DFT results

## AlPO4 (P6422), -1% biaxial strain in the (0001) plane
DFT (r2SCAN) results
a-axis length: 5.064 angstrom
c-axis lattice parameter: 11.40 angstrom
density: 2.400 g/cm³
mean distance to the closest neighbouring atom: 1.553 angstrom
min. Al–1NN distance: 1.726 angstrom
maximum distance from Al to its first-shell neighbors: 1.726 angstrom
experiment: unstrained AlPO4 (high-quartz, P6422): a = 5.029, c = 11.05 Å (high-temperature form); unstrained AlPO4 (phase not stated): density 2.56 g/cm³ (specific gravity)

## trigonal PdKCsSi2 (P3m1), cell parameters taken from CsRbPdSi2
DFT (r2SCAN) results
elastic constant C33: 153.1 GPa
elastic constant C44: 1.47 GPa
ν_VRH: 0.300

## rhombohedral RhMoW2 (R-3m)
MACE-MPA-0 (machine-learned potential) results
formation energy from the elements: 0.21 eV per atom

## tetragonal RhHf (P4/mmm)
DFT (r2SCAN) results
formation energy from the elements: -0.91 eV per atom
experiment: RhHf (phase not stated): formation enthalpy -191.6 kJ/mol (standard enthalpy, calorimetry at 1400 K, high-temperature mixing calorimetry)

## rhombohedral Ru4Ti3Mg (R-3m), +1% (0001) biaxial strain
PET-OMat-S (machine-learned potential) results
cell volume per atom: 14.8 A^3/atom

## rhombohedral Sc2PAlO6 (R3)
SevenNet-l3i5 (machine-learned potential) results
G_Hill: 31.89 GPa
E_VRH: 87.44 GPa
elastic constant C11: 216.2 GPa
elastic constant C12: 128.8 GPa
elastic constant C13: 74.71 GPa
elastic constant C33: 115.0 GPa

## tetragonal InRuNbSc (P4mm), +0.8% uniaxial strain parallel to [100]
mTASK results
average DOS within approximately ±0.2 eV of the Fermi level: 0.683 states/eV per atom
average band velocity magnitude at EF: 2.698 10⁵ m/s

## Mn2Fe2Pd3 (Imm2)
DFT-PBEsol results
remark: doubtful
magnetization M: 0.13 Bohr magnetons per atom

## monoclinic Bi4Ca4O8IBr3 (Cm), -1% (010) biaxial strain
hybrid DFT (HSE06) results
theoretical smallest direct gap: 4.372 eV

## La2GaTe (Cmcm)
DFT (r2SCAN) results
Debye characteristic temperature from elastic data: 230.3 K

## Ag8Co (I4/mmm)
PBEsol+SOC results
remark: not the ground state
average DOS within approximately ±0.2 eV of the Fermi level: 0.616 states/eV per atom
maximum atom-resolved spin moment: 1.678 Bohr magnetons
maximum absolute site-resolved orbital moment m_orb: 0.214 Bohr magnetons

## cubic Li3AsO4 (P-43n), -3% (001) biaxial strain
DFT (r2SCAN) results
strong optical absorption onset E_onset at 10 μm⁻¹: 5.791 eV
reflectance at 589 nm: 7.361 %
optical constant n at 589 nm: 1.745
k at 589 nm: 0.000
optical constant n at 193 nm: 2.115
k at 193 nm: 0.301

## tetragonal Al8Ag2Ni3Rh3 (P4/mmm)
hybrid DFT (HSE06) results
average DOS within approximately ±0.4 eV of the Fermi level: 0.284 states/eV per atom

## tetragonal Ga2Zr2Fe (P4/mbm)
rSCAN results
average DOS within approximately ±0.2 eV of the Fermi level: 0.632 states/eV per atom
spin polarization near the Fermi level: -14.78 %
maximum atom-resolved spin moment: 2.713 Bohr magnetons

## tetragonal AlFe4Si3 (P4/mmm)
LAK results
reflectance at 589 nm: 41.49 %
optical constant n at 589 nm: 4.000
k at 589 nm: 1.532
optical constant n at 193 nm: 3.143
k at 193 nm: 1.817

## CdSiO3 (P21/c), -1% uniaxial strain along [010]
DFT-PBEsol results
theoretical smallest direct gap: 2.672 eV
experiment: unstrained CdSiO3 (P21/c): band gap 5.1 eV (powder, 10 K, synchrotron UV-VUV luminescence excitation edge)

## orthorhombic VBr2I (Ama2), AFM ↑↑↓↓
vdW-DF2 results
theoretical E_gap: 0.00 eV

## trigonal Pt2HfS2Se4 (P3m1), at 1.5 GPa
HSE06+D3 results
theoretical smallest direct gap: 1.365 eV

## monoclinic PdNiGe2 (P2_1/m)
PET-OMat-S (machine-learned potential) results
cell volume per atom: 14.7 A^3/atom

## trigonal SiSb4Se7 (P-3m1), cell parameters taken from SiSb4Te7
hybrid DFT (HSE06) results
theoretical smallest direct gap: 0.955 eV

## monoclinic SiF4 (C2/c)
r2SCAN+rVV10 results
remark: doubtful
hole effective mass (harmonic mean over directions): 6.756 mₑ

## tetragonal TiLi2MgS4 (I-42m)
MACE-MPA-0 (machine-learned potential) results
elastic constant C44: 18.89 GPa
ν_VRH: 0.312
isotropic aggregate VP: 5.288 km s⁻¹
shear sound speed (polycrystalline): 2.765 km s⁻¹
Debye characteristic temperature from elastic data: 329.2 K

## Fe2CoMn3 (P2/m)
DFT-PBEsol results
a-axis length: 4.231 angstrom
lattice parameter b: 2.423 angstrom
c-axis lattice parameter: 5.961 angstrom
density: 9.114 g/cm³
mean distance to the closest neighbouring atom: 2.415 angstrom
angle between the a and c axes of the conventional cell: 90.54 deg

## trigonal SiC (P3m1)
PBEsol+D3(BJ) results
hole effective mass (harmonic mean over directions): 0.576 mₑ
experiment: SiC (phase not stated): hole mass 1 m_e